We ran DFT-PBEsol on AlInCu<sub>2</sub>O<sub>4</sub> [C2/m] and found that its shear modulus (Hill average) is 54.08 GPa, its Young's modulus (Hill average) is 145.2 GPa, its Poisson's ratio (Hill average) is 0.342, its longitudinal speed of sound in a polycrystal is 6.206 km/s and its transverse speed of sound in a polycrystal is 3.039 km/s. When VW<sub>3</sub>Si<sub>2</sub>C<sub>6</sub> [P3m1] (under 10 GPa pressure) is calculated with r2SCAN+SOC, the density of states within about 0.4 eV of the Fermi level is 0.440 states/eV per atom. We ran PET-OMAD-S (machine-learned potential) on LuYB<sub>2</sub> [P-1] and found that its shear modulus (Hill average) is 50.70 GPa, its Young's modulus (Hill average) is 126.1 GPa, its highest zone-centre vibration of the computed cell is 922.8 cm⁻¹, its energy of mixing from YB and LuB in the Cmcm structure is 33.98 meV/atom, its Poisson's ratio (Hill average) is 0.244 and its longitudinal speed of sound in a polycrystal is 4.579 km/s. We ran PBEsol+D3(BJ) on GaCsH<sub>4</sub> [F-43m] and found that its computed band gap is 4.42 eV. We ran SG4 on SnAg<sub>2</sub>F<sub>6</sub> [P-31m] and found that its computed smallest direct gap is 1.255 eV. When Co<sub>4</sub>YLa<sub>3</sub> [Imm2] is calculated with DFT-PBEsol, the energy of mixing from LaCo and YCo in the P63/mmc structure is 2.260 meV/atom, the Poisson's ratio (Hill average) is 0.369, the longitudinal speed of sound in a polycrystal is 3.875 km/s, the transverse speed of sound in a polycrystal is 1.768 km/s and the elastic Debye temperature is 214.7 K. When L10 FeNi [P4/mmm] is calculated with MS1, the net moment is 1.71 μB per atom. As measured, Fe0.5Ni0.5 (alloy, Fm-3m) has a saturation moment per atom of 1.65 μB (magnetisation). We ran DFT-HSE06 on ZnSr<sub>2</sub>NAs [P2<sub>1</sub>/m] and found that its computed smallest direct gap is 1.610 eV. We ran optB88-vdW on AuK<sub>2</sub>Br<sub>3</sub>Cl [Amm2] (remark: doubtful: a missing or small moment may come from starting with too little spin, or none) and found that its density of states within about 0.4 eV of the Fermi level is 0.308 states/eV per atom. When Hg<sub>2</sub>Mg<sub>2</sub>S<sub>3</sub>Se [R3m] is calculated with PET-OMat-S (machine-learned potential), the bulk modulus is 49 GPa. We ran DFT-HSE06 on IrAgRb<sub>2</sub>Cl<sub>6</sub> [I4/m] and found that its volume is 26.3 Å³ per atom. When Ca<sub>4</sub>ClF<sub>3</sub>At<sub>4</sub> [I-42m] is calculated with HSE06+D3 (remark: doubtful: the cell and its end members may not have kept one structure), the energy of mixing from CaFAt and CaClAt in the P4/nmm structure is 46.77 meV/atom. We ran DFT-PBEsol on ZnRh<sub>2</sub>Sc<sub>3</sub> [P4/mmm] and found that its energy of formation is -0.79 eV per atom. When Ta<sub>2</sub>Y<sub>4</sub>LaO<sub>12</sub> [Cm] is calculated with DFT-r2SCAN, the energy of formation is -3.61 eV per atom. We ran AM05 on GaPdNb [I4mm] and found that its volume is 15.2 Å³ per atom. When Pb<sub>2</sub>Co<sub>2</sub>ZrLa [P-3m1] is calculated with DFT-r2SCAN, the volume is 21.8 Å³ per atom. When Al<sub>3</sub>InPSb<sub>3</sub> [R3m] is calculated with OFR2, the energy of formation is -0.25 eV per atom. When Cu<sub>4</sub>Zr<sub>2</sub>SiGe<sub>3</sub> [Amm2] is calculated with DFT-PBEsol (remark: doubtful: it relaxed to a cell whose proportions differ from the given one's by over 8%), the volume is 14.9 Å³ per atom. When HgNi<sub>2</sub>FeN [P4/mmm] (in the FeNi<sub>2</sub>ZnN lattice) is calculated with LDA (VWN), the density of states within about 0.2 eV of the Fermi level is 0.902 states/eV per atom, the spin polarisation near the Fermi level is -20.34 % and the largest spin moment on one atom is 1.668 μB. We ran DFT-PBEsol on Pd<sub>8</sub>Pt<sub>2</sub>NbTa [C2/m] (+4.5% axial strain along [100] at fixed cross-section) and found that its density of states within about 0.4 eV of the Fermi level is 0.659 states/eV per atom, its energy relative to the unstrained cell is 27.10 meV/atom and its uniaxial stress, positive in tension is 12.34 GPa. When Al<sub>7</sub>Ru [P4/mmm] is calculated with PET-OMAD-S (machine-learned potential), the bulk modulus is 103 GPa. We ran MS2 on CrSeTe [P3m1] and found that its density of states within about 0.2 eV of the Fermi level is 0.431 states/eV per atom, its mean Fermi velocity is 5.366 10⁵ m/s, its spin polarisation near the Fermi level is 34.45 % and its largest spin moment on one atom is 2.786 μB. When ZnMg<sub>3</sub>S<sub>4</sub> [P4/mmm] is calculated with DFT-r2SCAN, the density is 3.217 g/cm³, the mean distance to the nearest neighbour is 2.558 Å, the lattice constant a is 3.651 Å, the lattice constant c is 10.32 Å and the mean distance from the S site to its 6 nearest neighbours is 2.581 Å. We ran SOGGA on SnCu [P6/mmm] and found that its volume is 18.5 Å³ per atom. In the lab, SnCu (P63/mmc) shows a volume of 19.33 Å³/atom (diffraction). When Ba<sub>2</sub>P [I4<sub>1</sub>/amd] is calculated with DFT-r2SCAN, the resistivity times mean free path, ρλ (along c) is 55.41 10⁻¹⁶ Ω m². We ran DFT-HSE06 on ZrMoIr6 [P4/mmm] and found that its computed band gap is 0.00 eV. When Fe<sub>4</sub>LaSr<sub>3</sub>C<sub>4</sub> [I4mm] is calculated with optB86b-vdW+U, the computed band gap is 0.00 eV. We ran rVV10 on AgI (silver iodide) [Cmme] and found that its volume is 34.5 Å³ per atom. Experiment gives AgI (P6mm) a volume of 34.45 Å³/atom (diffraction). We ran DFT-PBEsol on Cd<sub>3</sub>PBrI<sub>2</sub> [Pm] (under uniaxial strain of +0.75% in the [010] direction) (remark: doubtful) and found that its mean electronic relative permittivity is 5.538 and its long-wavelength refractive index (mean over directions) is 2.353. We ran B3PW91 on TlMgNaF<sub>4</sub> [I4mm] and found that its computed smallest direct gap is 5.254 eV. When Al<sub>2</sub>In<sub>2</sub>PSb<sub>3</sub> [R3m] ((0001) biaxial strain, ε = -2%) is calculated with DFT-r2SCAN, the computed band gap is 0.00 eV. When AlBaBO<sub>3</sub>F<sub>2</sub> [P6<sub>3</sub>/m] is calculated with DFT-r2SCAN, the energy of formation is -3.45 eV per atom.